First-principles data

crystal; space group; case; observed; functional; remark; result
CdHgSe2; P3m1; -1.5% equibiaxial strain in (11-20); -; PBE+D3; -; lowest zone-center optical phonon frequency (negative if imaginary) 19.81 1/cm
Ag3CuCo2Sn2; Amm2; +3% uniaxial strain parallel to [100]; -; LDA; -; "density of states within about 0.2 eV of the Fermi energy 0.855 states/eV per atom; spin polarization near EF -50.31 %; largest local spin magnetic moment μ_spin 1.057 Bohr magnetons"
double perovskite Ba2YNbO6; -; +1% equibiaxial strain in (111); -; PET-OMAD-S (machine-learned potential); -; "strain energy 2.124 meV atom⁻¹; mean in-plane normal stress in the tension-positive convention 2.288 GPa"
CsO; Immm; lattice fixed to that of RbO; -; r2SCAN; -; average electron effective mass 0.73 m_e
orthorhombic perovskite LaMnO3; -; +1.6% (001) biaxial strain, out-of-plane dimension fixed; unstrained LaMnO3 (perovskite, Pnma): ordered moment 3.9 μB (for Mn); PBEsol; -; "density of states within about 0.4 eV of the Fermi energy 0.200 states/eV per atom; spin polarization near EF 24.44 %; largest local spin magnetic moment μ_spin 3.247 Bohr magnetons; strain energy 4.685 meV atom⁻¹; mean in-plane normal stress in the tension-positive convention 4.395 GPa"
ScInN2; P3m1; -; -; PET-OMat-S+D3(BJ) (machine-learned potential); -; volume 12.0 A^3/atom
Ta2O5; Pmmn; -2.25% strain along the [010] axis, no transverse cell relaxation; unstrained Ta2O5 (Amm2): band gap 4.0 eV (powder, diffuse reflectance); PBE; -; calculated energy band gap 2.49 eV
Os; P63/mmc; -; a = 2.733, c = 4.319 Å (hcp, 298 K), density 22.61 g/cm³ (hexagonal); PBEsol; -; "lattice constant a 2.730 angstrom; unit-cell parameter c 4.311 angstrom; ρ 22.71 g/cm3; ⟨dNN⟩ 2.670 angstrom"
TiCuAl2; Imm2; -; -; PBEsol; -; calculated energy band gap 0.00 eV
MoWS4; P-6m2; -; -; optB88-vdW; -; hole effective mass mh* harmonically averaged over directions 0.728 m_e
Rb2AgSbCl6; Fm-3m; -2.4% equibiaxial strain in (111); -; PET-MAD-S 1.6 (machine-learned potential); -; volume 29.4 A^3/atom
Hg3SSeTe; P3m1; -; -; PBE; -; volume 31.5 A^3/atom
Ru3Ir2Co; C2/m; -0.5% equibiaxial strain in (100); -; PBEsol; doubtful; magnetization M 0.05 μB per atom
MgY2Te4; P-6m2; -; -; PBE; -; "lattice constant a 5.222 angstrom; unit-cell parameter c 12.09 angstrom; ρ 4.144 g/cm3; ⟨dNN⟩ 2.883 angstrom; distance from magnesium to the closest atom in its first coordination shell 2.896 angstrom; longest Mg–neighbour distance in the first coordination sphere 3.015 angstrom"
PdNiSi2; P21/m; -; -; PBEsol; -; density of states within about 0.4 eV of the Fermi energy 0.284 states/eV per atom
SbFeSe3; R3; -0.8% uniaxial strain parallel to [11-20]; -; PBEsol; -; average lateral strain 0.332 %